LDA gives AuGa [No. 129] a volume of 16.7 A^3/atom. When AuGa (Pnma) is measured, the volume is 17.14 Å³/atom (diffraction).